DFT-HSE06 gives hexagonal gallium phosphide a calculated band gap E_g of 2.20 eV. Experimentally, GaP (P63mc) has a band gap of 2.19 eV (nanostructure, film, 10 K, photoluminescence excitation).